First-principles data

At the PET-OMat-S (machine-learned potential) level, HfCrNbN3 [Imm2] (P = 16 GPa) shows a cell volume per atom of 10.0 A^3/atom.

At the DFT-PBEsol level, VTi3Si2Ge2 [Pm] shows a cell volume per atom of 14.6 A^3/atom.

According to PW91, rock-salt magnesium selenide has a cell volume per atom of 21.2 A^3/atom.

According to CHGNet 0.3.0 (machine-learned potential), Co4InTl [P-6m2] (P = 2 GPa) has a cell volume per atom of 14.5 A^3/atom.

According to PBE+U, RbEu2Nb3O10 [P4/mmm] has a cell volume per atom of 15.4 A^3/atom.

At the PET-OMat-S (machine-learned potential) level, HfSnW2N4O4 [Cm] shows a cell volume per atom of 14.2 A^3/atom.

According to PBE+D3(BJ), hcp zinc [P63/mmc] (P = 6 GPa) has a cell volume per atom of 13.3 A^3/atom. Measurements on Zn (P63/mmc) at ambient pressure find a volume of 15.21 Å³/atom (diffraction).

According to PBE+U, Ca3ZnMnO6 [R-3c] has a cell volume per atom of 11.9 A^3/atom.